First-principles data

a (001)-oriented Ni₃Al₄ surface (C2/m, monoclinic) (9.1 Å film) was studied in LDA, where its E_vac − E_F equals 4.5 eV.

Within r2SCAN, a film, in (100) orientation, of FeCo₂Ni₂ (about 11 Å thick (on the ordered crystal's own axes), with Cu for the outermost Co) is found to have an E_vac − E_F of 4.8 eV.

a (001)-oriented FeCo₄ surface (Immm, orthorhombic) (12.6 Å film) was studied in vdW-DF-cx, where its E_vac − E_F equals 4.1 eV.

Within r2SCAN, a (101̄0)-oriented hcp Re surface (11.9 Å film) is found to have an E_vac − E_F of 4.7 eV. Experiment gives it a work function of 5.1 eV ((10-10) face, textured ribbon).

Within r2SCAN, a (100)-oriented Au₃CuSn₄ surface (C2/m, monoclinic) (16.1 Å film) is found to have an E_vac − E_F of 4.6 eV.

Within PBE+D3(BJ), a (100)-oriented CaZn₂Ge₂ surface (P4/nmm, tetragonal) (8.5 Å film) is found to have an E_vac − E_F of 3.9 eV.

Within LDA, a sheet of AlNbTe4 is found to have an E_vac − E_F of 5.1 eV.

Within revPBE, a (111)-oriented AuSn₂ surface (Fm3̄m, cubic) (15.3 Å film) is found to have an E_vac − E_F of 4.0 eV.

a (0001)-oriented CdIn₃ surface (P6₃/mmc, hexagonal) (10.8 Å film) was studied in PBEsol, where its E_vac − E_F equals 3.9 eV.

Within r2SCAN, a (110)-oriented D03 Mg₃La surface (5.3 Å film) is found to have an E_vac − E_F of 3.4 eV.

Within PBE, a (001)-oriented PdSe₂ surface (Pa3̄, cubic) (12.5 Å film) is found to have an E_vac − E_F of 4.9 eV. When PdSe2 (puckered pentagonal layered, Pbca) is measured, the work function is 4.88 eV (film, 20 layers, Kelvin probe force microscopy).

Within PBE, the (11-20) surface of Co2PBr (P-6m2) (4.9 Å film) is found to have an E_vac − E_F of 5.2 eV.

Within PBE, a (101̄0)-oriented Ta₂NbN₃ surface (P6̄2m, hexagonal) (8.9 Å film) is found to have an E_vac − E_F of 4.5 eV.

Within RPBE, a (100)-oriented MoAs₂ surface (I4/mmm, tetragonal) (5.0 Å film) is found to have an E_vac − E_F of 4.1 eV.

Within PBEsol, a (010)-oriented WSiGe surface (Pmmn, orthorhombic) (12.1 Å film) is found to have an E_vac − E_F of 4.5 eV.

Within PBE, a (101̄0)-oriented anti-NiAs-type NbN surface (12.8 Å film) is found to have an E_vac − E_F of 3.6 eV. When NbN (phase not stated) is measured, the work function is 3.92 eV.